Computed values

With r2SCAN meta-GGA, we obtain for Zr2Fe12P7 [P-6] (remark: the magnetic order is undecided) a largest atomic moment of 2.36 μB, a magnetisation of 0.00 T, a size of the spin polarisation at Fermi level of 0.00 % and a lead of parallel spins over the best other order of -64 meV per magnetic atom.

With r2SCAN meta-GGA, we obtain for N1 Sc7 [R-3m] a largest atomic moment of 0.63 μB, a magnetisation of 0.03 T, a size of the spin polarisation at Fermi level of 20 % and a lead of parallel spins over the best other order of -6 meV per magnetic atom.

With r²SCAN+rVV10, we obtain for Ga1 La1 Mg2 Mn1 P4 [P3] a largest atomic moment of 3.87 μB, a magnetisation of 0.00 T and a lead of parallel spins over the best other order of -350 meV per magnetic atom.

With r²SCAN+U+rVV10, we obtain for TiSnO2 [Cmc21] (remark: the magnetic order is undecided) a largest atomic moment of 0.26 μB, a magnetisation of 0.01 T, a size of the spin polarisation at Fermi level of 10 % and a lead of parallel spins over the best other order of 0.0 meV per magnetic atom.

With r2SCAN meta-GGA, we obtain for Ce1 Cu1 Se2 [P2_1/c] (remark: the magnetic order is undecided) a largest atomic moment of 1.00 μB, a magnetisation of 0.13 T and a lead of parallel spins over the best other order of 0.0 meV per magnetic atom.

Calculations on Cu1 Ni3 O4 [I4/mmm] with HSE06 hybrid DFT yield a largest atomic moment of 1.68 μB and a magnetisation of 0.00 T.

With r2SCAN meta-GGA, we obtain for Al1 Fe1 Ga2 [P4_2/mnm] a largest atomic moment of 0.59 μB, a magnetisation of 0.00 T and a lead of parallel spins over the best other order of -2.4 meV per magnetic atom.

Calculations on B1 C1 Fe2 Ho2 Mn2 Si2 [C2/m] with r2SCAN meta-GGA (remark: 4f moments left out) yield a largest atomic moment of 2.28 μB, a magnetisation of 0.00 T, a size of the spin polarisation at Fermi level of 0.00 % and a lead of parallel spins over the best other order of -35 meV per magnetic atom.

With r2SCAN meta-GGA, we obtain for NbV5AuSn [Pmm2] (remark: the magnetic order is undecided) a largest atomic moment of 1.52 μB, a magnetisation of 0.10 T, a size of the spin polarisation at Fermi level of 2 % and a lead of parallel spins over the best other order of -50 meV per magnetic atom.

Calculations on V2Ru3Si [P-3m1] with r2SCAN meta-GGA yield a largest atomic moment of 0.70 μB, a magnetisation of 0.00 T, a size of the spin polarisation at Fermi level of 0.00 % and a lead of parallel spins over the best other order of -18 meV per magnetic atom.

Calculations on GaZr2MoN5 [C2/m] with r2SCAN meta-GGA yield a largest atomic moment of 0.36 μB, a magnetisation of 0.00 T, a size of the spin polarisation at Fermi level of 0.00 % and a lead of parallel spins over the best other order of -23 meV per magnetic atom.

Calculations on Al1 Cu1 Mn2 [P4/mmm] with r2SCAN meta-GGA yield a largest atomic moment of 3.64 μB, a magnetisation of 0.00 T, a size of the spin polarisation at Fermi level of 0.00 % and a lead of parallel spins over the best other order of -38 meV per magnetic atom.

With DFT (PBEsol), we obtain for O8 Ta3 Ti1 [Immm] a largest atomic moment of 0.40 μB, a magnetisation of 0.00 T, a size of the spin polarisation at Fermi level of 0.00 % and a lead of parallel spins over the best other order of -20 meV per magnetic atom.

Calculations on F2 Ti1 [P4_2/mnm] with r2SCAN meta-GGA yield a largest atomic moment of 1.35 μB, a magnetisation of 0.00 T and a lead of parallel spins over the best other order of -5 meV per magnetic atom.

With r2SCAN meta-GGA, we obtain for Al1 Ga6 Mn6 Si5 [P4mm] (remark: the magnetic order is undecided) a largest atomic moment of 2.92 μB, a magnetisation of 0.02 T, a size of the spin polarisation at Fermi level of 30 % and a lead of parallel spins over the best other order of -108 meV per magnetic atom.

Calculations on Fe1 Ga4 [I-43d] with r2SCAN meta-GGA yield a largest atomic moment of 1.88 μB, a magnetisation of 0.26 T, a size of the spin polarisation at Fermi level of 76 % and a lead of parallel spins over the best other order of 83 meV per magnetic atom.

With r2SCAN meta-GGA, we obtain for Fe3 Pt1 [Pm-3n] a largest atomic moment of 3.05 μB, a magnetisation of 2.06 T, a size of the spin polarisation at Fermi level of 50 % and a lead of parallel spins over the best other order of 243 meV per magnetic atom. Experimentally, Fe3 Pt1 (Cu3Au type, Pm-3m) has a saturation moment per atom of 2.24 μB (0 K, ordered state). Experimentally, Fe3 Pt1 (Pm-3m) has an ordered moment of 2.7 μB (for Fe).

Calculations on Co1 N4 Nb1 Sr3 [Pnna] with r2SCAN meta-GGA yield a largest atomic moment of 1.70 μB, a magnetisation of 0.00 T and a lead of parallel spins over the best other order of -3 meV per magnetic atom.

With r2SCAN meta-GGA, we obtain for Lu2 O6 Ru1 [I4_1/acd] a largest atomic moment of 0.77 μB, a magnetisation of 0.00 T and a lead of parallel spins over the best other order of -50 meV per magnetic atom.

With r2SCAN meta-GGA, we obtain for O5 Pd2 Ti1 Tl1 [Pmmm] (remark: the magnetic order is undecided) a largest atomic moment of 0.13 μB, a magnetisation of 0.00 T, a size of the spin polarisation at Fermi level of 16 % and a lead of parallel spins over the best other order of 2.2 meV per magnetic atom.

Calculations on CdNiO2 [R-3m] with r²SCAN+U yield a largest atomic moment of 1.70 μB, a magnetisation of 0.00 T and a lead of parallel spins over the best other order of -5 meV per magnetic atom.

With r2SCAN meta-GGA, we obtain for In1 Sn1 V6 [Pmma] a largest atomic moment of 1.64 μB, a magnetisation of 0.00 T and a size of the spin polarisation at Fermi level of 0.00 %.

Calculations on Co7 Ni1 Pt2 [P4/mmm] with r2SCAN meta-GGA yield a largest atomic moment of 2.15 μB, a magnetisation of 1.50 T, a size of the spin polarisation at Fermi level of 72 % and a lead of parallel spins over the best other order of 22 meV per magnetic atom.

With r²SCAN+rVV10, we obtain for B1 Cr2 In1 S6 [R-3] a largest atomic moment of 2.67 μB, a magnetisation of 0.00 T and a lead of parallel spins over the best other order of -6 meV per magnetic atom.

With r2SCAN meta-GGA, we obtain for K2CoO3 [C2/m] a largest atomic moment of 2.75 μB, a magnetisation of 0.00 T and a lead of parallel spins over the best other order of -396 meV per magnetic atom.

Calculations on N5 Nb1 Ni1 Ti2 [P2_1] with r2SCAN meta-GGA yield a largest atomic moment of 1.41 μB, a magnetisation of 0.00 T and a lead of parallel spins over the best other order of -36 meV per magnetic atom.

Calculations on Fe1 Nd1 Te3 [Pmc2_1] with r²SCAN+rVV10 (remark: 4f moments left out) yield a largest atomic moment of 3.25 μB, a magnetisation of 0.00 T, a size of the spin polarisation at Fermi level of 0.00 % and a lead of parallel spins over the best other order of -162 meV per magnetic atom.

Calculations on B2 Fe1 [P2_1/m] with r2SCAN meta-GGA (remark: the magnetic order is undecided) yield a largest atomic moment of 1.76 μB, a magnetisation of 0.00 T, a size of the spin polarisation at Fermi level of 0.00 % and a lead of parallel spins over the best other order of -1 meV per magnetic atom.

Calculations on Mg5VO6 [P-3m1] with r2SCAN meta-GGA yield a largest atomic moment of 2.09 μB, a magnetisation of 0.00 T and a lead of parallel spins over the best other order of -371 meV per magnetic atom.

Calculations on rutile MoO2 with r²SCAN+U yield a largest atomic moment of 1.24 μB, a magnetisation of 0.67 T, a size of the spin polarisation at Fermi level of 100 % and a lead of parallel spins over the best other order of 95 meV per magnetic atom.

With r2SCAN meta-GGA, we obtain for Cr1 N4 Ti2 [Fd-3m] a largest atomic moment of 1.56 μB, a magnetisation of 0.32 T, a size of the spin polarisation at Fermi level of 96 % and a lead of parallel spins over the best other order of 4 meV per magnetic atom.

With r²SCAN+rVV10, we obtain for Al2 Co1 S4 [P2_1/m] a largest atomic moment of 2.20 μB, a magnetisation of 0.00 T and a lead of parallel spins over the best other order of -119.1 meV per magnetic atom.